Calculated properties

| Compound | Space group | Functional | Remark | Incompressibility [GPa] | experimental value |
|---|---|---|---|---|---|
| SnY3Te2 | #71 | DFT (PBEsol) | - | 63 | - |
| Ga2Co2Sr | #139 | DFT (PBEsol) | - | 72 | - |
| Au3Ag2In2 | P-1 | PET-MAD-S 1.6 (machine-learned potential) | - | 81 | - |
| Nb2GeO6 | #9 | HSEsol | - | 116 | - |
| YScZnIn | F-43m | PET-OMat-S (machine-learned potential) | - | 64 | - |
| ZrAuInTe3 | #63 | DFT (PBEsol) | - | 36 | - |
| Al3Rb2 | #139 | MACE-MPA-0 (machine-learned potential) | - | 17 | - |
| Ba2Sr2S3O | I4/mmm | DFT (PBEsol) | - | 53 | - |
| TiIr | Cmcm | DFT (PBEsol) | - | 248 | - |
| ZnAlSbTe | Cm | PET-OMat-S+D3(BJ) (machine-learned potential) | - | 50 | - |
| FeCu4Se2S2 | Fmm2 | MACE-MPA-0 (machine-learned potential) | - | 60 | - |
| Ir3Mg2Sb | #164 | DFT (PBEsol) | - | 182 | - |
| In9Rh2 | #14 | DFT (PBEsol) | - | 78 | - |
| Ni2Pd | #71 | EAM (force field) | - | 148 | - |
| Ag3Fr3Sb2 | #166 | hybrid DFT (HSE06) | - | 15 | - |
| NbMo3Co3 | P-6m2 | DFT (PBEsol) | - | 275 | - |
| Cu5Ni3Pt2 | #187 | SevenNet-0 (machine-learned potential) | - | 176 | - |
| In4TeSe2S | Pm | rev-vdW-DF2 | - | 24 | - |
| Ti7FeCo5 | Cm | SevenNet-0 (machine-learned potential) | - | 153 | - |
| Ni6CoFe | #63 | SevenNet-0 (machine-learned potential) | - | 204 | - |
| Al8Pt7Ru | #221 | DFT (PBEsol) | - | 205 | - |
| cubic ZnO2 | - | WC | doubtful: the pseudopotential, basis or grid may have caused an error | 176 | ZnO2 (Pa-3): bulk modulus = 174 GPa (nanostructure, compression to 36 GPa at room temperature) |
| Ga3In2As3Sb2 | #8 | DFT (PBEsol) | - | 55 | - |
| Li3TaO4 | Pmn21 | SevenNet-l3i5 (machine-learned potential) | - | 58 | - |